Compound; Symmetry; Case; experiment; Functional; Remark; Result
WReSe4; -; free-standing 2D crystal; -; r2SCAN; -; WF 4.34 eV
Ag2CrTa6O18; C2/m; -; -; PBE+U; -; average volume per atom 15.3 Å³ per atom
LuFe6Ge3Si3; P-6m2; (0001)-layered antiferromagnetic order; -; AM05; -; "D(E) averaged from about 0.4 eV below to about 0.4 eV above EF 0.755 states/eV per atom; largest single-site spin moment (m_max) 1.364 μB"
chalcopyrite CuInSe2; -; +2% isotropic strain within the (001) plane; -; PBE; -; relative change in the (001) interplanar spacing -2.548 %
fluorite-type Al2Cu; Fm-3m; -3% isotropic strain within the (001) plane; unstrained Al2Cu (Al2Cu type, I4/mcm): band gap = 0 eV (a metal, no gap); PBE; -; calculated energy band gap 0.00 eV
In3Ga5As8; Pm; -; -; GFN1-xTB (tight binding); -; average volume per atom 24.4 Å³ per atom
In5AgTe3; P-62m; -; -; PET-OMAD-S (machine-learned potential); -; formation energy per atom -0.02 eV per atom
rhombohedral MoS2; -; +1.2% axial strain in the [11-20] direction; unstrained MoS2 (R3m): volume = 17.68 Å³/atom (diffraction); GFN1-xTB (tight binding); doubtful: it relaxed to a cell whose proportions differ from the given one's by over 8%; average volume per atom 17.9 Å³ per atom